Computed values

tetragonal ordered AlAs0.5Sb0.5 (P-4m2) was studied in RPBE, where its enthalpy of formation equals -0.34 eV atom⁻¹. Within PET-OMat-S (machine-learned potential), hexagonal EuCo2Al9 (P6/mmm) (under 15 GPa) is found to have a mean atomic volume of 15.2 A^3/atom. As measured, EuCo2Al9 (P6/mmm) at ambient pressure has a volume of 17.40 Å³/atom (293 K, diffraction).